{"formula": "Sc3Pd2Cu", "sg": "P-3m1", "case": "(10-10) surface, 8.0 Å film", "xc": "DFT (r2SCAN)", "density of states within about 0.2 eV of the Fermi level [states/eV per atom]": 0.729}
{"formula": "Sc2Cu2Zn3", "sg": "C2/m", "case": "(100) surface, 12.5 Å film", "xc": "DFT (PBEsol)", "calculated band gap [eV]": 0.00}
{"formula": "LuAg4(100)", "sg": "I4/m, no. 87", "case": "9.9 Å film", "xc": "DFT (PBEsol)", "density of states within about 0.2 eV of the Fermi level [states/eV per atom]": 0.473}
{"formula": "Cr2Fe5", "sg": "I4/mmm, no. 139", "xc": "PET-OMat-S (machine-learned potential)", "elastic constant C44 [GPa]": 66.84, "Poisson's ratio (Hill average)": 0.288, "longitudinal speed of sound in a polycrystal [km/s]": 5.703, "transverse speed of sound in a polycrystal [km/s]": 3.110, "elastic Debye temperature [K]": 458.6}
{"formula": "A15 Mo3Al", "case": "W incorporated on the Al sublattice (W_Al), 1 in 8", "xc": "LAK", "density of states within about 0.4 eV of the Fermi level [states/eV per atom]": 0.487}
{"formula": "Zr6In2N", "sg": "Fm-3m, no. 225", "case": "O incorporated on the N sublattice (O_N), 1 in 4", "xc": "SG4", "density of states within about 0.4 eV of the Fermi level [states/eV per atom]": 0.961}
{"formula": "Rh2CuAgAl8", "sg": "P-1, no. 2", "case": "neutral Cu on the Al site (Cu_Al) (site 2 of 4), 24-atom cell, from the pure elements", "xc": "N12", "remark": "doubtful: it includes the strain energy of another functional's geometry", "defect formation energy [eV]": -0.27}
{"formula": "Fe15Pd", "sg": "Pm-3m, no. 221", "case": "neutral Pd on the Fe site (Pd_Fe) (site 1 of 4), 32-atom cell, Fe-rich", "xc": "DFT (PBEsol)", "defect formation energy [eV]": 0.22}
{"formula": "Hf4Rh3Zn(100)", "sg": "I4/mmm, no. 139", "case": "4.6 Å film", "xc": "r²SCAN+SOC", "remark": "doubtful: it includes the strain energy of another functional's geometry", "surface energy [J/m²]": 1.62}
{"formula": "Ta4FeRh", "case": "(101) film, about 8 Å thick, with Co for the outermost Fe", "xc": "DFT (PBEsol)", "calculated band gap [eV]": 0.00}
{"formula": "Mn3Fe4(110)", "sg": "C2/m, no. 12", "case": "11.4 Å film", "xc": "hybrid DFT (HSE06)", "remark": "doubtful", "work function [eV]": 4.14}
{"formula": "NiRu7", "sg": "P-6m2, no. 187", "xc": "DFT (PBEsol)", "density of states within about 0.4 eV of the Fermi level [states/eV per atom]": 1.039, "energy of mixing from Ru and Ni in the P63/mmc structure [meV/atom]": 61.85}
{"formula": "Ta3Mo13", "sg": "Amm2, no. 38", "case": "Nb incorporated on the Ta sublattice (Nb_Ta) (site 1 of 2), 1 in 6", "xc": "MACE-MPA-0 (machine-learned potential)", "substitution energy [eV]": 0.16}
{"formula": "NaBGeO4", "sg": "I-4, no. 82", "xc": "DFT (r2SCAN)", "volume [Å³ per atom]": 11.4}
{"formula": "Mn3Si", "sg": "R-3m, no. 166", "xc": "DFT (PBEsol)", "volume [Å³ per atom]": 11.1, "measured": "Mn3Si (Fm-3m): volume = 11.67 Å³/atom (diffraction)"}
{"formula": "tetragonal ZrO2", "case": "Ag incorporated on the Zr sublattice (Ag_Zr), 12.5% Ag", "xc": "hybrid DFT (HSE06)", "calculated widest gap near the Fermi level [eV]": 3.427, "calculated gap between filled and empty levels [eV]": 1.439, "net spin moment of the cell [μB]": 1, "largest spin moment on one atom [μB]": 0.253, "measured": "undoped ZrO2 (tetragonal, P42/nmc): band gap = 5.8 eV"}
{"formula": "NbW", "sg": "P4/nmm, no. 129", "case": "neutral vacancy on the Nb sublattice (V_Nb), 32-atom cell", "xc": "DFT (r2SCAN)", "mean outward shift of the defect site's first shell of neighbours [Å]": -0.029, "largest shift of a host atom [Å]": 0.090}
{"formula": "L12 AuCu3", "sg": "Pm-3m, no. 221", "xc": "r²SCAN+rVV10", "density of states within about 0.4 eV of the Fermi level [states/eV per atom]": 0.283}
{"formula": "CuSnBiTe3(010)", "sg": "P21/m, no. 11", "case": "8.5 Å film", "xc": "PET-MAD-S 1.6 (machine-learned potential)", "surface energy [J/m²]": 0.24}
{"formula": "VPdTe4", "sg": "Cm", "xc": "DFT (PBEsol)", "density of states within about 0.2 eV of the Fermi level [states/eV per atom]": 0.839, "largest spin moment on one atom [μB]": 0.000}
{"formula": "Ag3SnSb", "sg": "P21/m", "xc": "hybrid DFT (HSE06)", "energy of formation [eV per atom]": 0.07}
{"formula": "NiCu8Ga6", "sg": "R-3, no. 148", "xc": "hybrid DFT (HSE06)", "calculated band gap [eV]": 0.00}
{"formula": "La2Y3PdPt", "sg": "P-1, no. 2", "xc": "DFT (PBEsol)", "mean distance from Pd to its 7 nearest neighbours [Å]": 2.946}
{"formula": "VGeSb", "sg": "P4/nmm", "case": "(100) surface, 5.4 Å film", "xc": "HSEsol", "calculated band gap [eV]": 0.00}